How well do first-principles methods describe trirutile LiFe2F6 (P42nm)?

### Néel temperature
| source | value | notes |
|---|---|---|
| expt. | 105 K | by neutron diffraction, on a powder |
| r2SCAN linear response, Monte Carlo | 197 K | calculated |
| r2SCAN+U fit to orders, Monte Carlo | 97 K | calculated |
| r2SCAN+U | 97 K | calculated |

### Volume
| source | value | notes |
|---|---|---|
| expt. | 11.34 Å³/atom | diffraction |
| r2SCAN+U | 11.23 Å³/atom | calculated |